DFT (PBEsol) run on TlCu2Se2O10 (space group C2/m, No. 12) finished: V/N = 14.9 A^3/atom
HSE06@PBE run on ordered Na0.5Li0.5NbO3 (space group R3, No. 146), at p = 8 GPa finished: computed direct gap Eg,dir = 5.248 eV
DFT (PBEsol) run on stannic oxide (SnO2) (space group P3221, No. 154) finished: total (electronic + ionic) dielectric constant = 8.5 [measured: SnO2 (P42/mnm): static permittivity 9 (ceramic)]
DFT (PBE) run on layered hexagonal aluminum nitride, uniaxially strained by +2.4% along [0001] finished: average Poisson strain = -0.566 %
SevenNet-0 (machine-learned potential) run on Al2Cu9Ru (space group P-3m1, No. 164), at p = 7.5 GPa finished: V/N = 11.9 A^3/atom
DFT (PBE) run on HfTiCN (space group R3m, No. 160), uniaxially strained by +2.4% along [0001] finished: a = 3.139 Å, cell length c = 15.77 Å, density ρ = 9.345 g/cm³, mean nearest-neighbour distance = 2.217 Å, shortest bond length from Ti to its first coordination sphere = 2.184 Å, longest center-to-vertex distance in the Ti coordination polyhedron = 2.234 Å
DFT (PBEsol) run on Zr2Al2O7 (space group C2/m, No. 12) finished: direction-averaged hole mass mh (harmonic mean) = 1.617 m0
PBE+D3(BJ) run on SnPI (space group P3m1, No. 156) finished: lowest Γ-point phonon frequency excluding acoustic modes (imaginary reported as negative) = 37.07 cm-1
r2SCAN meta-GGA run on rhombohedral BFO (space group R3c, No. 161), at p = 5 GPa finished: lowest Γ-point phonon frequency excluding acoustic modes (imaginary reported as negative) = 90.47 cm-1
PET-MAD-S 1.6 (machine-learned potential) run on BiSb (space group R3m) finished: V/N = 34.3 A^3/atom
DFT (PBE) run on Ag7InO4 (space group P2/m, No. 10) finished: formation enthalpy = -0.18 eV/atom
SCAN run on ordered Ta0.5Nb0.5HfSi2 (space group Pmmm, No. 47) (remark: doubtful: it includes the strain energy of another functional's geometry) finished: formation enthalpy = -0.35 eV/atom
DFT (PBEsol) run on AlRuBi2O6 (space group I4/m, No. 87) finished: total magnetic moment per atom = 0.10 μ_B/atom
DFT (PBE) run on In5NAs4 (space group R3m), +4.5% shear strain between [0001] and [1-100] finished: D(E) averaged from about 0.2 eV below to about 0.2 eV above EF = 0.099 states/eV per atom, strain energy = 3.524 meV atom⁻¹, shearing stress (τ) = 0.927 GPa
DFT (PBE) run on spinel cobalt(II) orthosilicate, (001)-plane biaxial strain: -1.5% finished: V/N = 9.6 A^3/atom [measured: unstrained Co2SiO4 (Pnma): volume 10.56 Å³/atom (300 K, diffraction)]
HSE06@PBE run on GeHf2O6 (space group C222, No. 21), at p = 1 GPa finished: computed electronic band gap = 6.13 eV
MACE-MPA-0 (machine-learned potential) run on Nb2TaP3 (space group Immm, No. 71) finished: formation enthalpy = -0.55 eV/atom
DFT (PBEsol) run on calcium metaplumbate (CaPbO3) (space group I4/mcm, No. 140) finished: formation enthalpy = -1.73 eV/atom
r2SCAN meta-GGA run on Mn5LaSr4O15 (space group C2/m, No. 12) finished: largest atomic spin magnetic moment = 3.060 μ_B
LAK run on AlTa3C2 MAX phase, uniaxially strained by +2% along [0001] finished: D(E) averaged from about 0.4 eV below to about 0.4 eV above EF = 0.150 states/eV per atom
PET-OMat-S (machine-learned potential) run on In2GaN3 (space group P3m1), -1.5% biaxial strain in the (0001) plane finished: V/N = 14.3 A^3/atom
DFT-LDA run on Sc2YLaO6 (space group I-42m, No. 121) finished: electron effective mass m* = 0.99 m0
DFT (PBEsol) run on BN, sheet finished: electron effective mass m* = 0.92 m0
PW91 run on AlBNSb (space group Pmm2), on the lattice of AlBNAs finished: D(E) averaged from about 0.2 eV below to about 0.2 eV above EF = 0.192 states/eV per atom, ⟨vF⟩ = 8.191 10⁵ m/s
SevenNet-0 (machine-learned potential) run on Ni2CoIrSi4 (space group Pm, No. 6) finished: lowest Γ-point phonon frequency excluding acoustic modes (imaginary reported as negative) = 105.2 cm-1
GLLB-SC run on lithium phosphide (Li3P) (space group P6/mmm, No. 191) finished: computed direct gap Eg,dir = 2.932 eV
HSE06 hybrid DFT run on FeScCl6, two-dimensional structure finished: computed electronic band gap = 3.12 eV
DFT (PBEsol) run on Hg3Cd3MgTe7 (space group R3m, No. 160), ε_biax = +2% in the (0001) plane, all other strains zero finished: mean nearest-neighbour distance = 2.843 Å, shortest bond length from Hg to its first coordination sphere = 2.849 Å, longest center-to-vertex distance in the Hg coordination polyhedron = 2.860 Å
DFT (PBE) run on wurtzite aluminum antimonide, (0001)-plane biaxial strain: +1.2% (remark: doubtful) finished: total (electronic + ionic) dielectric constant = 13.4 [measured: unstrained AlSb (zincblende, F-43m): static permittivity 11]
MACE-MPA-0 (machine-learned potential) run on AlBN2 (space group P-4m2, No. 115), (110)-plane biaxial strain: +1% finished: strain energy = 1.596 meV atom⁻¹, average in-plane stress (σxx + σyy)/2 (tensile > 0) = 3.094 GPa
MACE-MPA-0 (machine-learned potential) run on SnHfSe4 (space group Cmmm) finished: V/N = 27.1 A^3/atom
PBE+D3(BJ) run on TiF2Br2 (space group Cmmm, No. 65), (010)-plane biaxial strain: -2% finished: strain energy = 11.29 meV atom⁻¹, average in-plane stress (σxx + σyy)/2 (tensile > 0) = -3.455 GPa